| crystal | space group | system | measured | functional | volume [Å³ per atom] |
|---|---|---|---|---|---|
| WPtS₃Te | P3m1 | - | - | rev-vdW-DF2 | 20.3 |
| SrCaZnP₂ | Cmc2₁ | - | - | r²SCAN | 23.4 |
| CoIn | C2/m | - | - | PET-OMat-S (machine-learned potential) | 16.9 |
| Cu₂ZnGeTe₄ | Aem2 | - | - | SevenNet-l3i5 (machine-learned potential) | 28.3 |
| NaNbSe₂ | P6̄m2 | - | NaNbSe2 (P63/mmc): volume = 20.10 Å³/atom (diffraction) | HISS+SOC | 20.2 |
| Sn₁₃C | I4̄m2 | - | - | PET-OMat-S (machine-learned potential) | 33.3 |
| IrCoGa₂ | P4/mmm | - | - | r²SCAN | 12.8 |
| S | Pm3̄m | - | S (Fddd): volume = 25.76 Å³/atom (298 K, diffraction) | HISS | 16.2 |
| C₄Cl₆ | C2/m | at 6 GPa | - | PET-MAD-S 1.6+D3(BJ) (machine-learned potential) | 17.0 |
| alpha-O | - | at 4.5 GPa | - | HSE06+D3 | 13.3 |
| Hf₇AlC₂N₂ | Pmm2 | at 16 GPa | - | PBEsol | 14.0 |
| SrMgS2 | Pmmn | - | - | PBEsol | 22.8 |
| Ni₃Ir₄ | I4/mmm | - | - | PBEsol | 12.6 |
| KNi₂S₂ | I4/mmm | - | volume = 18.44 Å³/atom (diffraction) | r2SCAN+rVV10 | 17.4 |
| BaMg₂LaFe | P4/mmm | ordered Pmmm structure | - | r²SCAN | 28.3 |
| HfCuPb | Pnma | - | - | PBEsol | 18.9 |